DFT results

With HSE, we obtain for Y2Ti2O5S2 (YTOS) (space group I4/mmm) a calculated least direct gap of 1.98 eV, a density of 4.30 g/cm³ and an energy above competing phases of -36 meV/atom. In the lab, it shows a band gap of 1.9 eV (Ruddlesden-Popper type layered perovskite, tetragonal, powder, UV-vis diffuse reflectance spectroscopy).
Calculations on Li4Se3S (space group Pmn21) with HSE yield a calculated least direct gap of 2.68 eV.
Calculations on Tl2Ge(BO3)2 (space group R-3m) with r²SCAN yield a calculated least direct gap of 3.08 eV.
Calculations on Si(BO3)Cl (space group P-1) with HSE yield a calculated least direct gap of 7.66 eV.